First-principles data

1. YInGa2O6 (space group P-3m1, trigonal): PBEsol lowest optical phonon frequency at Γ (imaginary shown as negative) 90.73 cm-1
2. ordered Hf0.25Zr0.25Ti0.5Se2 (space group Pmm2, orthorhombic), +1% biaxial strain parallel to (001): PBEsol (remark: doubtful: the average over energy may be far from the value at the Fermi level itself, and can even change the other way) density of electronic states g(E) within roughly 0.4 eV on either side of the Fermi level 0.338 states/eV per atom
3. LaErPAs (space group R3m, rhombohedral), uniaxially strained by +1% along [0001]: PBE V/N 26.2 Å³ per atom
4. NbP (space group P-6m2, hexagonal): PBEsol (remark: without LO-TO splitting) top zone-centre optical mode 370 cm-1 [expt.: NbP (I41md): highest zone-centre phonon 391 cm⁻¹ (single crystal, Raman at room temperature)]
5. PtNi3Si4 (space group P21), +1.5% uniaxial strain along [001]: PBE largest Si–ligand distance in the first coordination shell 2.843 Å, average transverse strain -0.573 %
6. RuIn3 (space group P42/mnm, tetragonal), uniaxially strained by +1.5% along [001]: GLLB-SC computed lowest direct band-gap energy E_dir 0.839 eV
7. BaAl2ZrO6 (space group R32, rhombohedral): vdW-DF conduction-band effective mass 1.61 mₑ
8. ordered HgS0.125Te0.875 (space group Pmmm, orthorhombic), in the Sn8STe7 lattice: PBEsol density of electronic states g(E) within roughly 0.4 eV on either side of the Fermi level 0.551 states/eV per atom
9. FeSbO4 (space group Cmmm, orthorhombic): rSCAN magnetization M 0.00 μB per atom
10. PbMgSSe (space group Pmm2, orthorhombic): LDA (remark: doubtful) directionally averaged hole effective mass (harmonic mean) 0.501 mₑ
11. NbWS2Se2 (space group P-6m2, hexagonal): vdW-DF-cx computed energy band gap 0.00 eV
12. CdHgZnTe3 (space group Imm2, orthorhombic): LDA (remark: doubtful: the gap is so narrow that the bands may be inverted) directionally averaged hole effective mass (harmonic mean) 0.057 mₑ
13. Mn6O (space group P-31m, trigonal): r2SCAN density of electronic states g(E) within roughly 0.2 eV on either side of the Fermi level 1.024 states/eV per atom
14. FeNbS4 (space group P-6m2, hexagonal): r2SCAN+rVV10 magnetization M 0.26 μB per atom
15. Ta2NbAl9 (space group C2/m, monoclinic): PBE V/N 16.0 Å³ per atom
16. Se (space group Pmma, orthorhombic), -0.75% biaxial strain parallel to (010): PBEsol cell length a 7.829 Å, b-axis lattice constant 2.776 Å, c-axis lattice parameter 4.008 Å, density 6.022 g cm⁻³, average distance from each atom to its closest neighbor 2.651 Å, shortest Se–X distance (X in the first shell) 2.651 Å [expt.: unstrained Se (grey, P3121): density 4810 kg/m³]